PET-MAD-S 1.6 (machine-learned potential) gives Pd₅Pt₃GeSi₇ [Pm, monoclinic] a polycrystalline shear modulus in the Voigt-Reuss-Hill approximation of 70.31 GPa, a modulus of elasticity (Hill average) of 183.3 GPa, a max. Γ phonon freq. (computed cell) of 383.5 cm^-1 and an energy relative to the composition-weighted average of Pt₈GeSi₇ and Pd₈GeSi₇ in their Pm forms of -14.78 meV/atom.

PBE gives the neutral oxygen vacancy (V(O)) (site 3 of 4) in SnGeSi₂O₈ [C2, monoclinic] (calculated in a cell of 24 atoms) a calculated largest gap near EF of 3.408 eV and a calculated energy gap between occupied and unoccupied states of 3.408 eV.

PBE predicts that the (101̄0) surface of CoNi₂Si₆ [P3̄m1, trigonal] (film thickness 6.6 Å) has a work function Φ of 4.8 eV.

LDA predicts that the neutral oxygen vacancy (V(O)) (site 5 of 6) in Be₅CdO₆ [Cm, monoclinic] (calculated in a cell of 36 atoms) has an average outward breathing displacement of the defect's nearest neighbours of 0.085 Å and a maximum displacement of a host atom from its unrelaxed position of 0.508 Å.

PBE+D3 gives the (11-20) surface of GeSi3C3Sn [P3m1] (6.7 Å film) an electronic DOS in a window of about ±0.2 eV centered on the Fermi energy of 0.275 states/eV per atom.

PBE gives the (100) surface of hafnium titanate [C2/m, monoclinic] (film thickness 10.2 Å) an ionization energy of 6.0 eV.

LDA gives the (110) surface of RuRhAl2 [P4/mmm] (4.2 Å film) a work function Φ of 5.0 eV.

PBEsol gives the (112̄0) surface of Ga₂NP [R3m, rhombohedral] (film thickness 5.3 Å) an E_surf of 0.8 J m⁻².

When SnS2 (P-3m1) is measured, the electron affinity is 4.16 eV (single crystal, 300 K, slight surface contamination, possible band bending, XPS and IPES). LDA+SOC gives an ultrathin sheet of 2H-stannic sulfide [P3̄m1, trigonal] (layer count 2) an electron affinity (EA) of 5.5 eV.

HSE06 predicts that the (112̄0) surface of In₂PAs [R3m, rhombohedral] (film thickness 6.4 Å) has an electron affinity (EA) of 4.3 eV.

PET-MAD-S 1.6 (machine-learned potential) gives the (010) surface of Ge₅S₂Te₃ [Cm, monoclinic] (film thickness 6.0 Å) an E_surf of 0.4 J m⁻².

r2SCAN predicts that LaRu₂Al₂B [P4/mmm, tetragonal] has an electronic DOS in a window of about ±0.4 eV centered on the Fermi energy of 0.377 states/eV per atom.

vdW-DF-C09 gives Pb substituting for In in a sheet of InGaSe2 (1 in 9) (remark: doubtful: it includes the strain energy of another functional's geometry) a substitution energy E_sub of 1.4 eV.

LDA predicts that Mg₂SnSiN₄ [Pc, monoclinic] (remark: doubtful) has a hole effective mass mh* harmonically averaged over directions of 1.115 m_e.

LDA gives the (001) surface of rock-salt YN [Fm-3m] (7.4 Å film) an ionization energy of 3.5 eV.

PBEsol predicts that the (100) surface of germanium oxide [P4₃2₁2, tetragonal] (film thickness 7.5 Å) has an electron affinity (EA) of 5.1 eV.

PBE0@PBE predicts that the (0001) surface of phenacite-type trigermanium tetranitride (film thickness 6.2 Å) has a calculated minimum direct band gap of 2.927 eV.

r2SCAN predicts that Nb₆AlIr [Pm3̄, cubic] has a vL (polycrystal) of 5.905 km/s, a shear sound speed (polycrystalline) of 3.189 km/s and a Debye temperature from elastic constants of 410.7 K.

PBE gives the neutral arsenic vacancy (V(As)) (site 1 of 4) in Ga₃PAs₂ [P3m1, trigonal] (calculated in a cell of 36 atoms) a calculated energy gap between occupied and unoccupied states of 0.000 eV.

As measured, Mo2S3Se (alloy, P63/mmc) has an optical gap of 1.79 eV (1 layer, photoluminescence). PBE+D3(BJ) predicts that Mo₂S₃Se [P3m1, trigonal] has a calculated largest gap near EF of 0.708 eV and a calculated energy gap between occupied and unoccupied states of 0.708 eV.

PBEsol predicts that a substitutional hafnium impurity at the zirconium site (Hf(Zr)) (site 3 of 3) in ZrTiN₂ [P2/m, monoclinic] (12.5% Hf-doped) has a lattice constant a of 5.376 Å, a b-axis lattice constant of 3.109 Å, a unit-cell edge length c of 10.27 Å, a ⟨dNN⟩ (dopant site, 6-fold coordination) of 2.246 Å and a volumetric strain based on volume per atom of -0.153 %.

LDA gives SnPbGe2Se4 [Pm] an E_f of -0.3 eV per atom.

PBEsol predicts that a neutral V vacancy (site 1 of 2) in VSiC2 [P3m1] (32-atom cell, from the pure elements) has an E_f of 4.6 eV.

PBEsol gives the (010) surface of CoPtCu₅ [Cm, monoclinic] (film thickness 3.9 Å) a total magnetic moment per atom of 0.3 μ_B/atom.

optB88-vdW gives a substitutional tantalum impurity at the titanium site (Ta(Ti)) in C54 titanium digermanide [Fddd, orthorhombic] (25% Ta-doped) an electronic DOS in a window of about ±0.4 eV centered on the Fermi energy of 0.342 states/eV per atom.

PBE0 gives Si6Sn3GeC2 [P3] a calculated Eg of 1.7 eV.

PW91 gives W₂Mo [Fmmm, orthorhombic] a cell volume per atom of 16 A^3/atom.

PBE gives TlF3 [R-3c] a max. Γ phonon freq. (computed cell) of 488.9 cm^-1.

PBEsol gives the (11-20) surface of SnCd2Se2Te [P3m1] (6.3 Å film) a work function Φ of 4.6 eV.

PBEsol predicts that the (110) surface of TiNbSi4 [F222] (6.2 Å film) has an average nearest-neighbor distance of 2.439 Å, a slab thickness d between the centres of the outermost atoms of 5.551 Å and a minimum interatomic distance of 2.367 Å.

PW91 predicts that the (110) surface of Li₂MgTl [Fm3̄m, cubic] (film thickness 9.4 Å) has a work function Φ of 3.5 eV.

r²SCAN+D3(BJ) gives a sheet of H4MgCdO4 [C2/m] (2 layers) a hole effective mass mh* harmonically averaged over directions of 1.121 m_e.